With rev-vdW-DF2, we obtain for CaHfNP in R3m, #160 a density of states within about 0.2 eV of the Fermi energy of 0.158 states/eV per atom and an average electron speed at the Fermi level of 5.483 10⁵ m/s.
Calculations on TiSnGe4O12 in C2, #5 with GGA-PBEsol yield a me* of 0.49 m_e.
Calculations on Co2FeAl (110) in P4/mmm, #123 (6.1 Å thick layer) with GGA-PBE yield a density of states within about 0.2 eV of the Fermi energy of 0.748 states/eV per atom, a spin polarization near the Fermi level of -44.02 % and a maximum local spin moment of 2.831 μ_B.
Calculations on InAlSbAs (11-20) in P3m1, #156 (6.6 Å thick layer) with PBEsol0 yield an EA of 3.92 eV.
With RPBE, we obtain for NaAgO in F-43m, #216 a V/N of 16.4 Å3/atom. In experiments on NaAgO (I-4m2), the volume is 17.37 Å³/atom (diffraction).
With RPBE, we obtain for an isolated sheet of HfPtS2Te2 in Pm, #6 (1 ML) a density of states within about 0.2 eV of the Fermi energy of 0.274 states/eV per atom.
Calculations on BeCd4Se2Te3 in Cm, #8 with PET-OMAD-S (machine-learned potential) yield a lowest zone-centre optic mode frequency (negative when imaginary) of 28.79 1/cm.
Calculations on a neutral Ge vacancy defect in GeSi5 in P3m1, #156 (simulation box of 24 atoms) with GGA-PBEsol (remark: doubtful) yield a net magnetic moment of the simulation cell (spin only) of 0.183 μ_B and a maximum local spin moment of 0.027 μ_B.